## anti-ThCr2Si2-type BiGd2O2, +0.5% uniaxial strain along [001]
MACE-MPA-0 (machine-learned potential) results
remark: without LO-TO splitting
ω_max(Γ): 499 1/cm

## PbSnSi [P3m1, No. 156], on the lattice of SnGeSi
PBEsol results
remark: without LO-TO splitting
ω_max(Γ): 513 1/cm

## Mg2CaPAs [P3m1, No. 156]
PET-OMat-S (machine-learned potential) results
remark: without LO-TO splitting
ω_max(Γ): 298 1/cm

## Zn2HgMg2Se5 [R3m, No. 160], +1% uniaxial strain along [11-20]
HSE06 results
remark: without LO-TO splitting
ω_max(Γ): 321 1/cm

## RbO2Cl [Cmcm, No. 63], +1% biaxial strain in the (001) plane, other dimensions held
r2SCAN+D4 results
remark: without LO-TO splitting
ω_max(Γ): 829 1/cm

## Ta5Mo3 [P4/mmm]
HSE06 results
remark: without LO-TO splitting
ω_max(Γ): 242 1/cm

## FeAl (iron monoaluminide) [Imma, No. 74]
PBEsol results
remark: without LO-TO splitting
ω_max(Γ): 385 1/cm

## Cu4MgP2 [P4_2/mnm, No. 136], -1.6% biaxial strain in the (001) plane
r2SCAN results
remark: without LO-TO splitting
ω_max(Γ): 377 1/cm

## Ga2Al3Sb2As3 [Cm, No. 8]
PBEsol results
remark: without LO-TO splitting
ω_max(Γ): 349 1/cm

## rock-salt titanium carbide [Fm-3m, No. 225], +1.5% uniaxial strain along [001]
HSE03 results
remark: without LO-TO splitting
ω_max(Γ): 535 1/cm

## Ag2AcLaSe4 [P2/m]
HSE06 results
remark: without LO-TO splitting
ω_max(Γ): 164 1/cm

## Cs2ZrCl6 (cesium zirconium chloride) [P-3m1, No. 164], +1% uniaxial strain along [1-100]
PET-OMAD-S (machine-learned potential) results
remark: without LO-TO splitting
ω_max(Γ): 313 1/cm

## GaZr3 [Pmmn, No. 59]
PET-OMAD-S (machine-learned potential) results
remark: without LO-TO splitting
ω_max(Γ): 209 1/cm

## delta-Al3Pd2 [P-3m1, No. 164]
optB88-vdW results
remark: without LO-TO splitting
ω_max(Γ): 318 1/cm

## TlMgRbF4 [I4mm, No. 107], +2.4% biaxial strain in the (001) plane, other dimensions held
r2SCAN+D4 results
remark: without LO-TO splitting
ω_max(Γ): 463 1/cm

## Cs4Sn3PbSb4 [P3m1]
r2SCAN results
remark: without LO-TO splitting
ω_max(Γ): 160 1/cm

## AlKTe2 [C2/c, No. 15]
r2SCAN results
remark: without LO-TO splitting
ω_max(Γ): 355 1/cm

## PbGeP2 [I-42d]
rev-vdW-DF2 results
remark: without LO-TO splitting
ω_max(Γ): 352 1/cm

## Nb7Ta2 [C2/m, No. 12], +1% biaxial strain in the (100) plane
PBEsol results
remark: without LO-TO splitting
ω_max(Γ): 200 1/cm

## LN-type zinc metatitanate
r2SCAN+D3(BJ)-ATM results
remark: without LO-TO splitting
ω_max(Γ): 788 1/cm

## MgSiO3 post-perovskite [Cmcm], +2% uniaxial strain along [010]
PBEsol results
remark: without LO-TO splitting
ω_max(Γ): 802 1/cm
experimental value: unstrained MgSiO3 (R-3): highest zone-centre phonon 802 cm⁻¹ (powder, 293 K, Raman spectroscopy)

## Sc3MgC [Pm-3m, No. 221]
LDA results
remark: without LO-TO splitting
ω_max(Γ): 379 1/cm

## CoSb2-type iridium pernitride, +0.75% uniaxial strain along [100]
HSE06 results
remark: without LO-TO splitting
ω_max(Γ): 963 1/cm

## Cu4BaAs2 [Cmmm, No. 65], at 15 GPa
r2SCAN results
remark: without LO-TO splitting
ω_max(Γ): 299 1/cm